1. TaNbP2 [Pmm2, no. 25]: PET-OMat-S (machine-learned potential) bulk modulus 192 GPa
2. cubic LaAlO3, strained +3.38% in shear between [001] and [110]: PBEsol (remark: doubtful) hole mass (harmonic mean over directions) 0.919 m_e
3. WMoN2 [P3m1]: MACE-MPA-0 (machine-learned potential) shear modulus (Hill average) 51.91 GPa, Young's modulus (Hill average) 143.5 GPa, elastic constant C11 287.8 GPa, elastic constant C12 201.0 GPa, elastic constant C13 127.2 GPa, elastic constant C33 338.8 GPa
4. InBP2 [P3m1, no. 156], using the GaBP2 cell parameters: PBEsol mean distance to the nearest neighbour 2.042 Å, mean distance from the In site to its 4 nearest neighbours 2.350 Å
5. HfTiO4 [I-4m2], +0.5% biaxial strain in the (110) plane: LDA electron effective mass 0.73 electron masses
6. Ge2Sb2S5 [Cm, no. 8]: HSE06 computed smallest direct gap 0.831 eV
7. ReSSe [R3m, no. 160]: PBE density of states within about 0.2 eV of the Fermi level 0.695 states/eV per atom, mean Fermi velocity 3.511 10⁵ m/s
8. TaNbCN [Pmm2], +2% uniaxial strain along [010]: PBE density of states within about 0.2 eV of the Fermi level 0.559 states/eV per atom, mean Fermi velocity 3.542 10⁵ m/s, energy relative to the unstrained cell 6.174 meV/atom, uniaxial stress, positive in tension 8.728 GPa
9. K [Im-3m, no. 229]: optB88-vdW bulk modulus 7 GPa; vs experimental value: bulk modulus 3.18 GPa (bcc)
10. TaMoC2 [P4/mmm]: LDA (remark: doubtful: it includes the strain energy of another functional's geometry) formation energy -0.3 eV per atom
11. Cs2AuYI6 [P4/mmm, no. 123]: MACE-MPA-0 (machine-learned potential) (remark: without LO-TO splitting) highest zone-center phonon 166 cm⁻¹
12. Hf2ZrGeO8 [Pmm2, no. 25]: MACE-MPA-0 (machine-learned potential) volume 11 Å³ per atom
13. Mg2SnSiN4 [C2, no. 5]: revTPSS (remark: doubtful) hole mass (harmonic mean over directions) 4.354 m_e
14. vacancy-ordered double perovskite Rb2SnBr6 [Fm-3m]: PET-OMat-S+D3(BJ) (machine-learned potential) volume 34 Å³ per atom
15. ScI2 [Fm-3m, no. 225]: PBE formation energy -0.9 eV per atom
16. B1 NbC: LAK (remark: without LO-TO splitting) highest zone-center phonon 492 cm⁻¹; vs experimental value: zone-centre TO phonon 17 THz (zone-centre optical mode, TO and LO not distinguished)
17. CuSbF4 [Cmmm, no. 65], pressure: 12 GPa: PBEsol lattice constant a 6.580 Å, lattice constant c 3.732 Å, density 5.609 g/cm³, mean distance to the nearest neighbour 2.002 Å, longest distance from Cu to its first shell of neighbours 2.220 Å, change in volume -12.52 %
18. MgZnO2 [Pmc21, no. 26], ε_[100] = -0.8%, uniaxial: HSE06@PBE computed band gap 3.9 eV; vs experimental value: Mg0.5Zn0.5O (alloy): band gap 4.5 eV (film, metastable solid solution)
19. AlSb [Cmcm, no. 63]: PBEsol density 5.480 g/cm³, mean distance to the nearest neighbour 2.818 Å, lattice constant a 5.634 Å, lattice constant b 5.901 Å, lattice constant c 16.27 Å, mean distance from the Al site to its 8 nearest neighbours 2.989 Å; vs experimental value: AlSb (cubic, F-43m): density 4.26 g/cm³ (298 K)
20. BaSrZr2O6 [Pmm2, no. 25]: r2SCAN (remark: doubtful) hole mass (harmonic mean over directions) 1.421 m_e
21. Ca2Mg2OF6 [Pmmn, no. 59], biaxially strained by -2% in the (001) plane: PBEsol (remark: doubtful) hole mass (harmonic mean over directions) 8.236 m_e
22. BaSrTi2O6 [Amm2, no. 38], biaxially strained by -1.2% in the (001) plane: PBEsol lowest optical phonon at the zone centre (negative if imaginary) 102.0 cm⁻¹
23. Ni2PCl [P4mm, no. 99]: rev-vdW-DF2 density of states within about 0.4 eV of the Fermi level 0.848 states/eV per atom
24. Tl2In2IClBr2 [P4mm, no. 99]: PBE mean electronic relative permittivity 5.909
25. B20-type MnGe: LDA density of states within about 0.2 eV of the Fermi level 0.473 states/eV per atom, spin polarisation near the Fermi level -16.24 %, largest spin moment on one atom 2.236 μB; vs experimental value: ordered moment 1.83 μB (B20 cubic, for Mn, 10 K, neutron powder diffraction)
26. InGa2P3 [P3m1]: PET-OMAD-S (machine-learned potential) volume 22 Å³ per atom
27. BaCaTiO4 [I4mm]: MACE-MPA-0 (machine-learned potential) volume 14 Å³ per atom
28. K2TaNbO6 [Fm-3m, no. 225]: LDA (remark: doubtful: it includes the strain energy of another functional's geometry) formation energy -2.9 eV per atom
29. Rb3V3O8 [P-3m1, no. 164]: PBE+U volume 17 Å³ per atom
30. W3MoS3Se5 [P3m1, no. 156], ε_[11-20] = -3%, uniaxial: SevenNet-l3i5+D3(BJ) (machine-learned potential) volume 19 Å³ per atom
31. AuCu3Sb4 [P2/m, no. 10]: PET-OMAD-S (machine-learned potential) bulk modulus 90 GPa
32. FeCoPtNi [Pmmm], +0.8% biaxial strain in the (010) plane: PBEsol lattice constant a 3.612 Å, lattice constant b 3.574 Å, lattice constant c 3.714 Å, density 12.77 g/cm³, mean distance to the nearest neighbour 2.541 Å, shortest distance from Co to its first shell of neighbours 2.541 Å